PbAsO2Cl (space group P212121) was studied in r2SCAN meta-GGA, where its formation energy per atom equals -1.37 eV/atom.

Within r2SCAN+U, BaMn3Fe3O11 (space group Cmcm) is found to have an average QTAIM atomic volume of Ba of 20.8 Å³, an average QTAIM atomic volume of Mn of 7.0 Å³, an average QTAIM atomic volume of Fe of 8.1 Å³ and an average QTAIM atomic volume of O of 11.6 Å³.

RbKHgF6 (space group P3m1) was studied in r2SCAN meta-GGA, where its average on-site plus induced spin moment μ_s per Hg equals 2 Bohr magnetons.

W3CoB4 (space group Pmm2) was studied in r2SCAN meta-GGA, where its calculated E_g^SOC equals 0.00 eV.

Within r2SCAN meta-GGA, CsNbO(SO4)2 (space group Pnma) is found to have a mean atomic volume of 16.0 Å³/atom. Experimentally, CsNbO(SO4)2 (Pnma) has a volume of 15.39 Å³/atom (diffraction).

Within r2SCAN meta-GGA, HfCrC (space group P-62m) is found to have a DOS(E_F) of 0.27 per eV per atom.

Within r2SCAN meta-GGA, Rb2Al2SnSi (space group P4mm) is found to have an interband ε_2 at 3 eV of 17 and an interband ε_2 at 5 eV of 6.6.

Within r2SCAN meta-GGA, Cu5Zn4 (space group I4/mmm) is found to have a DOS(E_F) of 0.27 per eV per atom.

Within r2SCAN meta-GGA, silver trifluoride (space group P6122) is found to have an in-plane (ab) hole effective mass of 4.5 m0 and a c-axis hole mass m_h,c of 0.80 m0.

barium zinc orthosilicate (space group P63) was studied in r2SCAN meta-GGA, where its electron DOS mass m_de equals 0.46 m0, its effective density of states in the conduction band at 300 K equals 7.7e+18 per cm³, its energy difference between the first and second conduction bands equals 1.54 eV, its hole effective mass equals 8.8 m0, its hole density-of-states effective mass equals 12 m0 and its valence-band effective DOS at 300 K equals 1e+21 per cm³.

TlY(SO4)2 (space group C2/m) was studied in r2SCAN meta-GGA, where its valence-band separation E_v1 − E_v2 equals 0.00 eV.

K2Ca(SeO3)2 (space group R-3m) was studied in r2SCAN shifted to the HSE06 gap, where its photon energy hν at the 1 per micron onset of direct absorption equals 5.86 eV, its calculated absorption threshold measured from the band-gap energy equals 0.05 eV, its photon energy hν at the 10 per micron onset of direct absorption equals 5.89 eV, its 589 nm absorption coefficient due to k-conserving transitions equals 0.00 per μm and its η_max of an ideal 0.5 μm thick solar cell (direct transitions only) equals 0.0 %.

BaSrGa2Si2 (space group P63/mmc) was studied in r2SCAN meta-GGA, where its main component V_zz of the EFG tensor at Si equals -1.59 ×10²¹ V/m² and its η_Q(Si) equals 0.00.

Within r2SCAN shifted to the HSE06 gap, sodium hydrogen difluoride (space group R-3m) is found to have an ordinary refractive index at 589 nm of 1.27 and a refractive index along the c axis at 589 nm of 1.34. When NaHF2 (R-3m) is measured, the refractive index is 1.331 (at 589 nm, greatest principal value) and the refractive index is 1.33 (single crystal, at 589 nm, along c).

Mg2Ni3Ge (space group P63/mmc) was studied in r2SCAN meta-GGA, where its free-carrier plasma frequency equals 3.47 eV, its rms Fermi velocity ⟨v_F²⟩^(1/2) equals 4.05 ×10⁵ m/s, its ρλ equals 18.2 ×10⁻¹⁶ Ω m², its ω_p,min equals 2.87 eV, its maximum plasma energy ħω_p equals 4.44 eV and its product of resistivity and electron mean free path along the most favourable axis equals 11.5 ×10⁻¹⁶ Ω m².

O3-nickel dioxide was studied in r2SCAN+U+rVV10 shifted to the HSE06 gap, where its long-wavelength index of refraction equals 2.93, its high-frequency dielectric constant ε_∞ equals 8.61, its RI at 589 nm equals 3.29, its long-wavelength birefringence equals 0.664, its birefringence at 589 nm equals 0.816 and its constringence equals 6.2.

Fe4RuIr3 (space group I4/mmm) was studied in r2SCAN meta-GGA, where its magnitude of the Fe spin magnetic moment with spin-orbit coupling equals 3.29 Bohr magnetons.

Within r2SCAN+rVV10, Fr3LaBr6 (space group P42/m) is found to have a main component V_zz of the EFG tensor at La of -2.87 ×10²¹ V/m², a η_Q(La) of 0.40, a La quadrupolar coupling magnitude of 14.3 MHz and a highest nuclear quadrupole resonance frequency of lanthanum of 3.01 MHz.

La11Pd4Zn9 (space group Cmmm) was studied in r2SCAN meta-GGA, where its average QTAIM atomic volume of La equals 24.4 Å³, its average QTAIM atomic volume of Pd equals 24.8 Å³ and its average QTAIM atomic volume of Zn equals 25.7 Å³.

Ca2ZnSn2 (space group C2/m) was studied in r2SCAN meta-GGA, where its product of resistivity and electron mean free path along the least favourable axis equals 106 ×10⁻¹⁶ Ω m².

Within r2SCAN meta-GGA, MgCu4Zn3 (space group P4/mmm) is found to have an average net Bader charge per Mg atom of 1.59 e, an average net Bader charge per Cu atom of -0.43 e and an average net Bader charge per Zn atom of 0.05 e.

Within r2SCAN meta-GGA, Cu8GaGe2 (space group Immm) is found to have a formation energy per atom of 0.02 eV/atom.

MgGaCrO4 (space group P4122) was studied in r2SCAN+U, where its compression modulus equals 199 GPa.

Within r2SCAN meta-GGA, Na3MgPu2S6 (space group C2/m) is found to have a formation energy per atom of -1.77 eV/atom.